MACE-MPA-0 (machine-learned potential) predicts that Cd$_2$InSbO$_6$ (#146) has a mean atomic volume of 13.0 A^3/atom.
GGA-PBEsol predicts that dizirconium silicide (#140) (uniaxially strained by -0.75% along [001]) has a mean atomic volume of 18.8 A^3/atom. Experimentally, unstrained Zr2Si (I4/mcm) has a volume of 19.29 Å³/atom (diffraction).